Calculated properties

compound; space group; case; method; remark; calculated VBM–CBM gap [eV]; observed
orthorhombic BaSrTi₂O₆ (BST50); Pmm2; -; rSCAN; -; 2.21; Ba0.5Sr0.5TiO3 (alloy, Pm-3m): optical gap = 3.96 eV (film)
CsCdBr3; P63/mmc; +2% uniaxial strain along [11-20], other dimensions held; r2SCAN+D3(BJ); -; 3.52; unstrained CsCdBr3 (P63/mmc): optical gap = 4.1 eV (experimental value quoted from earlier work)
LaLuO3; P3m1; -; PBE0@PBE; doubtful: the k-points may have missed a band edge, or a crossing of bands; 6.80; LaLuO3 (perovskite, Pnma): optical gap = 5.6 eV
rhombohedral N5 Nb2 Ti2 Zr1; R3m; -; WC; -; 0.00; -
trigonal Mg1 N1 Sb1 Si1; P3m1; -; LDA (VWN); doubtful: the gap is so narrow that the bands may be crossed or inverted; 0.10; -
orthorhombic Al2 S1 Se1; Pmn2₁; -; LDA; -; 1.66; -
MoS₂ (molybdenum disulfide); -; free-standing 2D crystal, +1% uniaxial strain along the shortest lattice vector; HSE06; -; 2.10; -
orthorhombic C1 N2 Ti3; Fmmm; -; PBEsol; -; 0.00; -
InP; P63mc; on the lattice of InAs; HSE06; -; 0.88; InP (P63mc): band gap = 1.42 eV (nanostructure, 300 K, photoluminescence)
orthorhombic O8 Si3 Ti1; Cmmm; -; PW91; -; 1.73; -
monoclinic Al2 Cd1 Hg1 In2 O8; Pm; -2.4% (001) biaxial strain; AM05; -; 0.52; -
hexagonal B4 Cr1 W1; P-6m2; -; SCAN; -; 0.00; -